Simulation summary

## Ni7Cu [Fm-3m], lattice parameters set to Pd7Cu values
LDA results
spin polarisation near the Fermi level: -79.79 %
largest spin moment on one atom: 0.637 μB

## Au5Cu [Pmmm]
SG4 results
volume: 16.0 Å³ per atom

## ordered Ga0.5Al0.5N [R3m], +2% equibiaxial strain in (10-10), other strain components zero
RS-DDH+SOC results
calculated smallest direct gap: 3.838 eV

## Cu3Co [Pmmm]
LDA results
density of states within about 0.2 eV of the Fermi level: 0.867 states/eV per atom
mean Fermi velocity: 3.008 10⁵ m/s
spin polarisation near the Fermi level: -61.46 %
largest spin moment on one atom: 1.358 μB

## Ge3SeS5 [R3], lattice parameters set to Pt3SeS5 values
r²SCAN+D3(BJ) results
density of states within about 0.2 eV of the Fermi level: 0.079 states/eV per atom

## Nb3MoRu2 [Cmmm]
WC results
density of states within about 0.2 eV of the Fermi level: 0.780 states/eV per atom

## ordered Zr0.5Ti0.5Se1.5Te0.5 [P3m1]
mBEEF results
remark: doubtful: it includes the strain energy of another functional's geometry
energy of formation: -1.20 eV per atom

## BeInAlSe4 [I-4]
LDA results
energy of formation: -0.71 eV per atom

## SrScCuTe3 [P21/m]
PET-OMat-S (machine-learned potential) results
bulk modulus: 37 GPa

## Cs2PdSe2 [Immm]
HSE06 results
density: 5.371 g/cm³
mean distance to the nearest neighbour: 2.974 Å
lattice constant a: 3.858 Å
lattice constant b: 7.907 Å
lattice constant c: 10.75 Å
mean distance from the Se site to its 2 nearest neighbours: 2.506 Å

## ScIn3 [I4/mmm]
r²SCAN+SOC results
volume: 22.9 Å³ per atom
measured: ScIn3 (Pm-3m): volume 22.18 Å³/atom (diffraction)

## CaMgZn2Al2 [P-3m1]
GAM results
remark: doubtful: it relaxed to a cell whose proportions differ from the given one's by over 8%
calculated band gap: 0.00 eV